Formula, Space group, Case, Method, Remark, Result, experiment
Ba2PtPdGa6, R-3m, "neutral vacancy on the platinum sublattice, 40 atoms per supercell", MVS, -, electronic DOS in a window of about ±0.4 eV centered on the Fermi energy 0.313 states/eV per atom, -
Pd3AuCu(0 0 1) surface, C2/c, 6.7 Å thick layer, SevenNet-0 (machine-learned potential), -, surface energy 1.23 J/m2, -
AgP2BiS6, P-1, -, r²SCAN+D3(BJ), -, theoretical widest gap in the density of states around EF 1.430 eV; theoretical E_LUMO − E_HOMO 1.430 eV, "band gap 1.7 eV (powder, 295 K, diffuse reflectance)"
Sc2FeSi2, C2/m, "silicon-site aluminum (3-fold site), sublattice concentration 1/12", DFT-HSE06, -, electronic DOS in a window of about ±0.4 eV centered on the Fermi energy 0.342 states/eV per atom, -
ScZrRuIr(1 1 0) surface, F-43m, 9.1 Å thick layer, DFT-HSE06, -, theoretical band gap Eg 0.00 eV, -
ZrMoSe4, Cm, -, PET-OMAD-S (machine-learned potential), doubtful: it includes the strain energy of another functional's geometry, formation energy from the elements -0.93 eV atom⁻¹, -
Li2AlBS4, I-4, "boron-site beryllium, sublattice concentration 1/8", DFT-HSE06, -, ΔE_sub 0.75 eV, -
Mg3Y3Rh2Zn, P-62m, "(10-10) surface, 19.2 Å film", WC, -, work function φ 2.44 eV, -
PtIn5(1 0 0) surface, P2_1/m, 4.2 Å thick layer, BEEF-vdW, doubtful: it includes the strain energy of another functional's geometry, surface energy 0.52 J/m2, -
LaPd5Ag2, C2/m, "palladium-site lithium (next to 4 Ag, 2 La and 6 Pd), sublattice concentration 1/20", DFT-r2SCAN, -, "length of lattice vector a 5.959 Å; length of lattice vector b 5.959 Å; cell length c 8.348 Å; ⟨dNN⟩ (dopant site, 12-fold coordination) 2.913 Å; volumetric strain based on volume per atom -0.040 %", -
Sb2SeTe2, C2/m, -, HSE06+D3, -, theoretical band gap Eg 0.30 eV, "Sb2SeTe2 (alloy, R-3m): band gap 0.38 eV (4.2 K, infrared transmission)"
Sc3AlN4, P2/m, -, DFT-HSE06, -, theoretical widest gap in the density of states around EF 1.272 eV; theoretical E_LUMO − E_HOMO 1.272 eV, -
AgHgSCl, Pmma, -, PET-OMat-S (machine-learned potential), -, formation energy from the elements -0.42 eV atom⁻¹, -
Sc4SbTeS3, Cm, -, DFT-PBEsol, -, electronic DOS in a window of about ±0.4 eV centered on the Fermi energy 0.325 states/eV per atom; alloy formation enthalpy from the C2/m parent compounds Sc4SbTe4 and Sc4SbS4 4.692 meV atom⁻¹, -
RbCo2Se2(1 0 1) surface, I4/mmm, 3.7 Å thick layer, DFT-HSE06, doubtful: it includes the strain energy of another functional's geometry, surface energy 0.25 J/m2, -
Hf4Te7S, P3m1, -, TM, doubtful: it includes the strain energy of another functional's geometry, alloy formation enthalpy from the P-3m1 parent compounds HfS2 and HfTe2 9.309 meV atom⁻¹, -
Ga4AlP3Sb2(0 1 0) surface, Cm, 8.1 Å thick layer, DFT-PBEsol, -, conduction band minimum below the vacuum level 4.16 eV, -
InGaPSb, P3m1, "Si substituting for P, 1 in 9", r²SCAN+rVV10, -, ΔE_sub 1.38 eV, -
Ta4Mo, R-3m, "(10-11) surface, 11.5 Å film", DFT-HSE06, doubtful: it includes the strain energy of another functional's geometry, surface energy 3.07 J/m2, -
Ba2TbSbO6, Fm-3m, -, DFT-HSE06, doubtful, theoretical widest gap in the density of states around EF 4.448 eV, -
RuP (ruthenium monophosphide), C2/m, -, PET-OMat-S (machine-learned potential), -, GH 36.45 GPa; Young's modulus (Voigt–Reuss–Hill average) 103.2 GPa; polycrystalline Poisson's ratio ν (Hill average) 0.415; isotropic aggregate VP 5.644 km s⁻¹; polycrystalline transverse sound velocity 2.147 km s⁻¹; Debye temperature ΘD from the average sound velocity 301.8 K, -
orthorhombic dicadmium stannate, -, "cadmium-site silicon, sublattice concentration 1/8", r²SCAN+D3(BJ)-ATM, "doubtful: the moment doesn't fit the electron count, so bands are partly filled on this k-mesh", total spin magnetic moment of the cell 0.875 μB; max. atomic spin moment ms 0.136 μB, -
CaLa2P, -, "(11-20) film, about 8 Å thick (on the ordered crystal's own axes)", HSE12s+SOC, doubtful: this k-mesh is coarse for a metal, work function φ 2.79 eV, -
PbS (lead monosulfide), P2_1/m, "lead-site tin (6-fold site), sublattice concentration 1/16", DFT-HSE06, -, theoretical widest gap in the density of states around EF 1.375 eV; theoretical E_LUMO − E_HOMO 1.375 eV, undoped PbS (Fm-3m): band gap 0.41 eV (bulk)